First-principles data

We ran DFT (PBEsol) on β-Si3N4 (biaxial ε∥ = +1.6%, (0001) plane) and found that its computed minimum direct band gap is 4.493 eV. Measurements on unstrained Si3N4 (Fd-3m) find a band gap of 4.85 eV (powder, soft X-ray emission and absorption).
When CsCl-type RuSi [Pm-3m] (+2% biaxial strain in the (001) plane) is calculated with DFT (PBE), the energy relative to the unstrained structure is 16.16 meV per atom and the average in-plane stress (tensile positive) is 10.04 GPa.
When TiZrBa2O6 [P4/mmm, tetragonal] (uniaxial strain ∥ [001]: +1%) is calculated with DFT (PBEsol) (remark: doubtful), the directionally averaged hole effective mass (harmonic mean) is 1.257 mₑ.
When CoPt3Si4 [P21/m, monoclinic] is calculated with DFT (PBEsol), the cell volume per atom is 14.0 Å³/atom.
We ran PET-OMAD-S+D3(BJ) (machine-learned potential) on AlGa3N4 [P3m1, trigonal] (uniaxially strained by -2.25% along [0001], zero transverse strain) and found that its energy relative to the unstrained structure is 6.727 meV per atom and its σ (uniaxial, tension positive) is -8.826 GPa.
We ran DFT (PBE) on OsLiGe2O6 [Fm-3m, cubic] and found that its DOS within ~0.2 eV of EF is 0.306 states/eV per atom.
When fcc Cd is calculated with PBEsol+D3(BJ), the Voigt-Reuss-Hill Poisson ratio ν_VRH is 0.465. Experiment gives Cd (P63/mmc) a Poisson's ratio of 0.3 (polycrystal, 295 K).
We ran PET-MAD-S 1.6 (machine-learned potential) on Al2Zr5C3 [R-3m, rhombohedral] (remark: without LO-TO splitting) and found that its highest phonon wavenumber at q = 0 (without LO–TO splitting) is 606 cm-1.
When Ni11Fe4Mn [Cm, monoclinic] (biaxial ε∥ = +2.4%, (010) plane) is calculated with DFT (PBE), the cell volume per atom is 11.5 Å³/atom.
When ZnSiS3 [Cc, monoclinic] (uniaxially strained by +3% along [001], zero transverse strain) is calculated with DFT (PBE) (remark: doubtful), the conduction-band effective mass is 0.72 mₑ.
When ScIn2GaN4 [P3m1] (+2.4% biaxial strain in the (0001) plane, other dimensions held) is calculated with DFT (PBE), the average nearest-neighbour interatomic distance is 2.104 Å, the shortest N–neighbor distance in the first coordination shell is 1.973 Å and the longest N bond length in the first coordination shell is 2.234 Å.
We ran PET-OMAD-S (machine-learned potential) on Nb2ZrN3 [P-3m1, trigonal] and found that its ΔHf is -1.44 eV per atom.
When BaCaHf2O6 [Amm2] is calculated with revPBE, the cell volume per atom is 14.6 Å³/atom.
When InSb3STe2Se3 [Cm, monoclinic] (constrained to the BiSb3STe2Se3 lattice) is calculated with PBE+D3(BJ), the average nearest-neighbour interatomic distance is 2.701 Å and the average In-site bond length (5 nearest neighbors) is 2.823 Å.
When rhombohedral GaLaO3 (biaxial ε∥ = -1.2%, (0001) plane) is calculated with DFT (PBE), the cell volume per atom is 12.0 Å³/atom. Experimentally, unstrained GaLaO3 (R-3c) has a volume of 11.91 Å³/atom (diffraction).
When CdHgCo4O8 [F-43m] is calculated with CHGNet 0.3.0 (machine-learned potential), the bulk modulus B0 is 76 GPa.
When YLuTa2O8 [C2] (-2.4% biaxial strain in the (001) plane) is calculated with DFT (PBE), the computed Eg is 3.92 eV.
When In2Al5N7 [I-4m2] (on the lattice of In2Ga5N7) is calculated with DFT (PBEsol), the average nearest-neighbour interatomic distance is 1.978 Å and the average Al-site bond length (4 nearest neighbors) is 1.949 Å.
When CoFeSi4 [R-3m, rhombohedral] is calculated with DFT (PBEsol), the cell volume per atom is 12.7 Å³/atom.
We ran DFT (PBEsol) on SnGe2 [C2/m, monoclinic] (biaxial ε∥ = +2%, (001) plane) and found that its longest Sn bond length in the first coordination shell is 2.850 Å and its lattice strain perpendicular to the (001) planes is -1.433 %.
When MoZrCN [P3m1, trigonal] is calculated with r2SCAN meta-GGA, the DOS within ~0.2 eV of EF is 0.718 states/eV per atom and the mean Fermi speed is 2.976 10⁵ m/s.
When MnCu3O3 [P42/mnm, tetragonal] is calculated with PBE+U, the net magnetization is 0.56 μB/atom.
We ran PBE+D3(BJ) on MoZrS4 [P-6m2, hexagonal] and found that its bulk modulus B0 is 52 GPa.
When HfSi4C5 [P3m1, trigonal] is calculated with GFN1-xTB (tight binding), the computed Eg is 1.24 eV.